How well do first-principles methods describe BaB2O3(OH)2 (P2/c)?

Volume
- calculated, DFT-r2SCAN: 9.88 Å³/atom
- measured: 9.91 Å³/atom (293 K, diffraction)